DFT results

We ran PBEsol on ZrPb (space group Pnma) and found that its volume per atom is 24 Å^3/atom. When CuSbOS (space group R3m) is calculated with SevenNet-0 (machine-learned potential) (remark: without LO-TO splitting), the highest optical phonon frequency at Γ is 275 cm⁻¹. We ran PBEsol on Cd4Hg4Te7Se (space group P3m1) (+0.8% biaxial strain in the (10-10) plane) and found that its volume per atom is 34 Å^3/atom. When niobium(IV) oxide (space group Pbca) ((001) biaxial strain, ε = -1%) is calculated with MACE-MPA-0 (machine-learned potential), the E_strain is 2.320 meV per atom and the average in-plane stress (tensile positive) is -3.193 GPa. When ordered AlAs0.5Sb0.5 (space group P3m1) is calculated with PBE+D4, the average electron effective mass is 0.11 mₑ. When CdSe2O5 (space group C2/c) is calculated with PBEsol, the heat of formation is -1.0 eV/atom. In the lab, CdSe2O5 (phase not stated) shows a formation enthalpy of -828 kJ/mol, or -1.0727 eV/atom (298 K). When PbHgSe2 (space group P3m1) is calculated with LDA, the calculated bandgap is 0.3 eV. We ran r2SCAN+rVV10 on Zr3Se2Te4 (space group P3m1) and found that its density of states within about 0.2 eV of the Fermi energy is 0.220 states/eV per atom. When Sc6GaN7 (space group R-3m) is calculated with optB86b-vdW, the calculated bandgap is 0.2 eV. We ran PET-MAD-S 1.6 (machine-learned potential) on W4NS (space group I-4m2) and found that its lowest ω_opt(Γ) (< 0 if imaginary) is -114.2 cm⁻¹. When Ag2PtO2 (space group R-3m) is calculated with PBE (remark: doubtful), the volume per atom is 16 Å^3/atom. We ran PBE+D3(BJ) on tellurium-I and found that its volume per atom is 32 Å^3/atom. Experiment gives it a volume of 33.77 Å³/atom (diffraction). When MgEu2CdP3 (space group C2/m) is calculated with PBE+U, the heat of formation is -0.9 eV/atom. We ran GW (G0W0 from LDA) on strontium titanium trioxide (space group P4mm) (lattice fixed to that of BaTiO3) and found that its calculated bandgap is 3.5 eV. In the lab, unstrained SrTiO3 (perovskite) shows a band gap of 3.2 eV (indirect, approximate). We ran PBEsol on LaFeSi (space group P4/nmm) (uniaxial [001] strain of -4.5%) and found that its density of states within about 0.2 eV of the Fermi energy is 0.850 states/eV per atom, its E_strain is 8.654 meV per atom and its uniaxial stress σ (positive in tension) is -3.509 GPa. When ScBN2 (space group P-6m2) (lattice fixed to that of AlBN2) is calculated with rVV10, the average Fermi velocity is 2.934 10⁵ m/s. When La2Y2N3F3 (space group Pm) (+1.6% uniaxial strain along [001], other dimensions held) is calculated with PBE, the average electron effective mass is 0.57 mₑ. We ran LDA on PbGe7 (space group Pmm2) and found that its heat of formation is 0.1 eV/atom. When ordered GaP0.2As0.8 (space group R3m) is calculated with PBEsol, the m_h* (harmonic average over directions) is 0.099 mₑ. When Zn2HfSnO6 (space group R3) is calculated with LDA, the calculated bandgap is 2.6 eV. We ran PBE on Ag3Cu3Sn2 (space group Pm) ((100) biaxial strain, ε = +2%) and found that its largest Sn–ligand distance in the first coordination shell is 3.039 angstrom and its strain component in the direction normal to (100) is -2.831 %. When A-type lanthanum sesquioxide ((0001) biaxial strain, ε = -2.4%) is calculated with PET-OMat-S+D3(BJ) (machine-learned potential), the E_strain is 13.88 meV per atom and the average in-plane stress (tensile positive) is -5.774 GPa. When NiPtS2 (space group P-3m1) is calculated with MACE-MPA-0 (machine-learned potential), the volume per atom is 15 Å^3/atom. We ran SevenNet-0 (machine-learned potential) on magnesium aluminium oxide spinel (space group Fd-3m) and found that its bulk modulus B is 176 GPa. Measurements on it find a bulk modulus of 194 GPa (spinel, K' fixed at 4, high-pressure X-ray diffraction). When TaSbO5 (space group Pm) (+2.4% uniaxial strain along [010]) is calculated with MACE-MPA-0 (machine-learned potential), the volume per atom is 15 Å^3/atom. When Sr2ZnMoO6 (space group Fm-3m) (under uniaxial strain of +2% in the [001] direction, other dimensions fixed) is calculated with CHGNet 0.3.0+D3(BJ) (machine-learned potential), the E_strain is 2.523 meV per atom and the uniaxial stress σ (positive in tension) is 3.148 GPa. We ran EAM (force field) on WTa2 (space group P-3m1) (remark: without LO-TO splitting) and found that its highest optical phonon frequency at Γ is 170 cm⁻¹. We ran r2SCAN+D3(BJ) on demicheleite-(Br) (BiSBr) (space group Pnma) (+3.6% uniaxial strain along [010]) and found that its m_h* (harmonic average over directions) is 1.077 mₑ, its E_strain is 5.259 meV per atom and its uniaxial stress σ (positive in tension) is 1.685 GPa. We ran Stillinger-Weber (force field) on 15R-zinc monosulfide ((0001) in-plane biaxial strain of -3%, no out-of-plane cell relaxation) and found that its E_strain is 28.61 meV per atom and its average in-plane stress (tensile positive) is -9.805 GPa. When MgCd2HgS4 (space group Amm2) is calculated with PET-MAD-S 1.6 (machine-learned potential), the bulk modulus B is 58 GPa. When TiRu2Al (space group P4/mmm) is calculated with r2SCAN+D3(BJ), the density of states within about 0.2 eV of the Fermi energy is 0.577 states/eV per atom and the average Fermi velocity is 4.076 10⁵ m/s. When elpasolite Cs2LiYCl6 (space group Fm-3m) is calculated with GW (G0W0 from PBE), the calculated bandgap is 7.8 eV. Measurements on it find a band gap of 7.5 eV (estimate from optical spectroscopy).